In experiments on PtS2 (P-3m1), the volume is 18.26 Å³/atom (diffraction). 1T-PtS2 was studied in r2SCAN+rVV10, where its volume equals 19 Å³ per atom. Within DFT-PBEsol, Na2Ag2Br3I (P4/mmm) is found to have a volume of 25 Å³ per atom. Within MACE-MPA-0 (machine-learned potential), Zn2Fe2La4BC (I4/mmm, No. 139) is found to have a volume of 21 Å³ per atom. Na3H2F (I4/mmm) was studied in vdW-DF-cx, where its volume equals 14 Å³ per atom. GaSeF (P21/m, No. 11) was studied in r2SCAN+D3(BJ), where its volume equals 21 Å³ per atom. Experiment gives Al2ZnSe4 (I-4) a volume of 23.58 Å³/atom (diffraction). Within r2SCAN+rVV10, Al2ZnSe4 (P-42m, No. 111) is found to have a volume of 24 Å³ per atom. Within WC, SnIn (C2/m, No. 12) is found to have a volume of 26 Å³ per atom. Within hybrid DFT (HSE06), Fe5Ni (P4/mmm) (remark: not the ground state) is found to have a volume of 12 Å³ per atom.